Computed values

Crystal  Space group  Case  experimental value  Theory  Remark  V/N [A^3/atom]
trigonal Se  P3121  at 4 GPa  Se (P3221) at ambient pressure: volume = 27.10 Å³/atom (diffraction)  r2SCAN+D3(BJ)  -  23
ordered ZnS0.4Se0.4Te0.2  #119  -  -  Stillinger-Weber (force field)  -  23
ScPdNi4  F-43m  +1.5% uniaxial strain along [110]  -  HSE06 hybrid DFT  -  13
L10 CoPt  -  -  volume = 13.34 Å³/atom (diffraction)  SevenNet-l3i5 (machine-learned potential)  -  14
YAsO3  #160  -  -  HSE06 hybrid DFT  -  17
ordered CdGe0.5Si0.5N2  #82  -  -  optB88-vdW  -  13
Co2FeAl  Fm-3m  -0.75% uniaxial strain along [111]  -  optB88-vdW  -  11
α-SnS  -  under biaxial strain of -0.75% in the (001) plane  unstrained SnS (Pnma): volume = 24.54 Å³/atom (diffraction)  DFT (PBEsol)  doubtful: it relaxed to a cell whose proportions differ from the given one's by over 8%  23
BaAg2O2  I41/amd  -  -  r2SCAN meta-GGA  -  19
NbSe3S8  #5  -  -  r2SCAN+D3(BJ)  -  22
V2Mn  #139  -  -  HISS  -  12
ordered YZn2Al0.5Ga1.5  #21  -  -  r2SCAN+rVV10  -  18
NiAs-type PtSn  #194  -  volume = 19.91 Å³/atom (diffraction)  WC  -  20
In7P2As3Sb2  #160  [1-100] axis strained uniaxially by -1.5%  -  PET-OMat-S (machine-learned potential)  -  30
Mg4NiTl  I422  -  -  DFT (PBEsol)  -  20
CoNiCu2  #119  -  -  MACE-MPA-0 (machine-learned potential)  -  11
ZrRuTe  #216  -  -  DFT (PBEsol)  -  20
Si  #12  under 0.5 GPa pressure  Si (Fd-3m) at ambient pressure: volume = 20.02 Å³/atom (diffraction)  SCC-DFTB (tight binding)  -  21
TiPt4  #87  -  -  EAM (force field)  -  15
Hf2PdNi3Al2  P-4m2  -  -  DFT (PBEsol)  -  14
SnGe5C2  Cmm2  at 2 GPa  -  DFT (PBEsol)  doubtful: the cell's symmetry or starting geometry may have kept it from a lower structure  18
ScBiSb2Se2Te4  #6  under biaxial strain of +1.5% in the (010) plane  -  rVV10  -  33
MgPd3Ag2  #164  -  -  r2SCAN+rVV10  -  16
chalcopyrite CdGeAs2  -  -  -  r2SCAN meta-GGA  -  25
Ti2Sn  I4/mmm  -  Ti2Sn (P63/mmc): volume = 17.81 Å³/atom (diffraction)  MACE-MPA-0 (machine-learned potential)  -  18
ordered Sn2CdSe0.5Te2.5  #156  -  -  PET-OMat-S (machine-learned potential)  -  31
ordered Zn0.5Cd0.5S0.5Se0.5  #8  under biaxial strain of -0.5% in the (001) plane  -  Stillinger-Weber (force field)  -  24
CeC2  #139  -  volume = 16.21 Å³/atom (diffraction)  mBEEF  -  15
Sc2InAlN4  P2/m  -  -  HSE06 hybrid DFT  -  11
Bi2SSeCl2  Cm  -  -  HSE06+D3(BJ)  -  28
Ti2NbSi2  #127  -  -  OFR2  -  15
ZrTeSe2S2  #2  -  -  rVV10  -  26